DFT (r2SCAN) gives a (101)-oriented surface of white tin (Sn) a surface energy of 0.46 J m-2. Experiment gives Sn (I41/amd) a mean surface energy of 0.673 J/m² (at melting point, in vacuum, zero creep).

DFT (r2SCAN) gives orthorhombic TiVC2 in Pmmn, no. 59 a bulk elastic modulus of 292 GPa.

DFT (r2SCAN) gives Y3Re5In in P63/mmc a net magnetic moment μ of 0.00 μ_B/atom.

r2SCAN+rVV10 predicts that Sn2SbAs3 in I4/mmm has a plasma frequency along the a axis of 8.62 eV, an ωp,b of 8.62 eV, a plasma frequency for light polarized along c of 8.52 eV and a largest principal plasma frequency of 8.62 eV.

r2SCAN+rVV10 predicts that InAs in Pa-3 has a ΔHf of -0.26 eV atom⁻¹. Measurements on InAs (F-43m) find a formation enthalpy of -57.8 kJ/mol.

G₀W₀@r2SCAN predicts that rhombohedral Au4Sn in R-3m, no. 166 has a hot-electron lifetime at 2 eV (G0W0) of 14.3 fs, a λ_IMFP of electrons at an energy of 2 eV (G0W0) of 19.6 nm, a λ_IMFP of electrons at an energy of 5 eV (G0W0) of 4.3 nm, an inelastic lifetime τ of 2 eV holes in the G0W0 approximation of 17.3 fs and a hole IMFP at 2 eV (G0W0) of 7.9 nm.

Boltzmann equation in r2SCAN gives pre-perovskite PbTiO3 in I4/m, no. 87 a ratio of coherence conductivity κc to total lattice thermal conductivity κL at 300 K (BTE with the r2SCAN functional) of 27.60 %, a κph anisotropy (most conductive over least conductive direction) at T = 300 K in r2SCAN of 2.6, a minimum over directions of the r2SCAN lattice thermal conductivity (LTC) at 300 K of 1.15 W/m-K, a r2SCAN average phonon linewidth-to-frequency ratio at 300 K of 4.9 % and a lattice thermal conductivity (κxx + κyy + κzz)/3 at 300 K (r2SCAN, BTE) of 1.78 W/m-K. Measurements on PbTiO3 (P4mm) find a thermal conductivity of 5.03 W/(m K) (300 K).

GW (G₀W₀@HSE06) gives cubic LiAlGe in F-43m, no. 216 (start: HSE06) a calculated E_gap of 0.75 eV.

HSE06+D3 predicts that InGeSe in P-3m1 has a ΔHf of -0.18 eV atom⁻¹.

DFT (LDA) predicts that cubic LuHfRhIr in F-43m, no. 216 has a D_calc of 15.80 g/cc, an energy relative to the most stable decomposition products of 31 meV/atom and a DOS at EF of 0.56 per eV per atom.

strained cells' levels (r2SCAN, without spin-orbit coupling) gives Cd2ZnSe3 in Imm2 a deformation potential E_def of the valence band of 1.9 eV.

r2SCAN+D4 predicts that monoclinic V2O5 in Cc, no. 9 has a volume per atom of 13.0 Å³/atom. When V2O5 (Pmmn) is measured, the volume is 12.65 Å³/atom (diffraction).

DFT (r2SCAN) gives orthorhombic Ra2HgSn in Amm2, no. 38 a bulk elastic modulus of 24 GPa.

hybrid DFT (HSE06) gives triclinic Ni3Cu2P8 in P-1, no. 2 a calculated E_gap of 0.10 eV.

hybrid DFT (HSE06) predicts that rhombohedral KBiTeSe in R3m, no. 160 has a calculated E_gap of 1.78 eV.

DFT (r2SCAN) predicts that monoclinic Sr3Ga2P4 in C2/c, no. 15 has a D_calc of 3.89 g/cc, an energy relative to the most stable decomposition products of -13 meV/atom and an atomization energy per atom of 3.79 eV atom⁻¹. Measurements on Sr3Ga2P4 (C2/c) find a density of 3.931 g/cm³ (monoclinic, single crystal, 200 K, X-ray density).

r2SCAN with the gap of HSE06, with independent particles predicts that MgHfS3 in R-3 has a k_film(193 nm) of 1.21 and a film refractive index at 193 nm of 2.74.

r2SCAN, with independent particles predicts that cubic AlSn6O8 in F-43m, no. 216 has a k_film(248 nm) of 1.32 and a film refractive index at 248 nm of 1.97.

r2SCAN+U gives CrVO4 in P2/c a ΔHf of -2.32 eV atom⁻¹.

DFT (r2SCAN) predicts that monoclinic YAgO2 in P21/c, no. 14 has a ΔHf of -2.40 eV atom⁻¹.

r2SCAN, of the electrons alone, at long wavelengths predicts that SmY2Ta3O12 in P2/c has a birefringence of 0.093 and an index of refraction (n) of 2.077.

DFT (r2SCAN) gives rhombohedral CaMg3Ti4O12 in R3, no. 146 a D_calc of 3.86 g/cc, an energy relative to the most stable decomposition products of 23 meV/atom and an atomization energy per atom of 6.27 eV atom⁻¹.

DFT (PBEsol) predicts that orthorhombic ZrTi in Pmma, no. 51 has a net magnetic moment μ of 0.00 μ_B/atom.

r2SCAN+rVV10 gives rhombohedral YSnS2 in R-3m, no. 166 a principal plasma energy ratio ħω_p,mid/ħω_p,max of 1, a solar absorptance of a flat surface of 62 %, a daylight transmittance at a film thickness of 200 nm of 3 %, a localized surface plasmon resonance quality factor −ε1/ε2 at 555 nm of 0.00, an optical reflectivity at a wavelength of 555 nm of 21 % and a reflectance contrast between polarisations at 555 nm of 21 points.

r2SCAN+rVV10 gives monoclinic GeSb3O6 in P21, no. 4 a volume per atom of 15.6 Å³/atom.

DFT (r2SCAN) gives orthorhombic Mg2SnGeN4 in Pmn21, no. 31 a ΔHf of -0.60 eV atom⁻¹.

DFT (r2SCAN) predicts that tetragonal Li3Pd4Be16Al in I-42m, no. 121 has a bulk elastic modulus of 128 GPa.

r2SCAN+rVV10 predicts that tetragonal FeTe in I-4m2, no. 119 has a D_calc of 5.53 g/cc, an energy relative to the most stable decomposition products of 197 meV/atom and an atomization energy per atom of 3.62 eV atom⁻¹. In the lab, FeTe (P4/nmm) shows a cohesive energy of 650 kJ/mol (heats of formation). In the lab, FeTe (tetragonal, P4/nmm) shows a density of 6.8 g/cm³ (298 K).

hybrid DFT (HSE06) predicts that delafossite CuInO2 (temperature: 300, grain: 50) has a maximum directional lattice thermal conductivity κ_lat at T = 300 K (BTE with HSE06 force constants) of 42.06 W/m-K, an isotopically pure mean κL at 300 K (HSE06, BTE) of 32.68 W/m-K, a fractional four-phonon scattering rate Γ4/Γ_tot of heat-carrying phonons at 300 K from the HSE06 Boltzmann transport equation (BTE) of 7.0 %, a κ-weighted median phonon MFP (HSE06, BTE, 300 K) of 184.1 nm, a lattice contribution to the a-axis thermal conductivity at 300 K (HSE06 + BTE) of 26.95 W/m-K and a lattice thermal conductivity κb at 300 K from HSE06 BTE calculations of 26.95 W/m-K.

DFT (r2SCAN) predicts that cubic Ta3Al3C in Fd-3m, no. 227 has a bulk elastic modulus of 204 GPa.

DFT (r2SCAN) gives Hf3NbN4 in Pm-3m a modulus of rigidity of 160 GPa and a Young's modulus of elasticity of 405 GPa.

DFT (r2SCAN) gives orthorhombic V2Mo2Fe2Si5 in Ibam, no. 72 a net magnetic moment μ of 0.00 μ_B/atom.